First-principles data

KF in Fm-3m was studied in PW91, where its average volume per atom equals 20 Å3/atom. Experimentally, it has a volume of 19.11 Å³/atom (diffraction).

Within PBEsol, ordered InP0.25Sb0.75 in P3m1, trigonal is found to have a density of states within about 0.2 eV of the Fermi energy of 0.055 states/eV per atom.

C2 Mn2 Rh1 in Cmcm, orthorhombic was studied in PBE, where its formation energy from the elements equals 0.4 eV/atom.

Within PBE, C1 Nb1 Pb1 Sn1 in P3m1, trigonal (in the PbTiCSn lattice) (remark: doubtful) is found to have a mean carrier speed at the Fermi energy of 3.382 10⁵ m/s.

Hg2PF in R3m (at 6 GPa) was studied in optB88-vdW, where its density of states within about 0.2 eV of the Fermi energy equals 0.153 states/eV per atom.

Within r2SCAN+D3(BJ), Ge1 Hg2 O5 Sn1 in P3m1, trigonal is found to have a density of states within about 0.2 eV of the Fermi energy of 0.157 states/eV per atom.

Ag1 Mo1 in Cmmm, orthorhombic was studied in EAM (force field) (remark: doubtful: it relaxed to a cell whose proportions differ from the given one's by over 8%), where its average volume per atom equals 17 Å3/atom.

O6 Rb1 W2 in Fm-3m, cubic was studied in PET-OMAD-S (machine-learned potential) (remark: without LO-TO splitting), where its top zone-centre optical mode equals 912 cm^-1.

magnesium gallium oxide (MgGa2O4) in R3m, rhombohedral was studied in PBE, where its ρ equals 5.056 g/cm3, its ⟨dNN⟩ equals 1.957 Å, its cell parameter a equals 5.967 Å, its unit-cell parameter c equals 14.56 Å and its minimum distance from Ga to any other atom equals 1.913 Å. In experiments on MgGa2O4 (spinel, Fd-3m), the density is 5.298 g/cm³ (X-ray density).

Within r²SCAN, Al2 Bi1 O6 Ti1 in R32, rhombohedral is found to have a total magnetic moment per atom of 0.1 μB per atom.

Within GW (G₀W₀@PBE), beta-NaS in P63/mmc is found to have a computed band gap of 3.0 eV.

Within PBE+D3(BJ), InGaSeTe in R3m (-2% biaxial strain in the (0001) plane) is found to have a lattice strain Δd/d0 of the (0001) planes of 1.544 %.

A sheet of BiSb3S6 was studied in PBE+D3(BJ), where its CBM depth below vacuum equals 5.1 eV.

Within CHGNet 0.3.0 (machine-learned potential), ordered Hf0.8Ti0.2N in I4/mmm, tetragonal (ε_biax = -0.5% in the (001) plane) is found to have an average volume per atom of 11 Å3/atom.

Co1 Ni1 Si4 in P4/nmm, tetragonal (shear strain of +3.6% between the [001] and [100] directions) was studied in RPBE, where its density of states within about 0.4 eV of the Fermi energy equals 0.225 states/eV per atom, its strain energy equals 5.227 meV/atom and its shear component of the stress tensor equals 3.418 GPa.

ordered Zr0.75Ti0.25O2 in I-42m, tetragonal was studied in PBE, where its computed band gap equals 3.4 eV.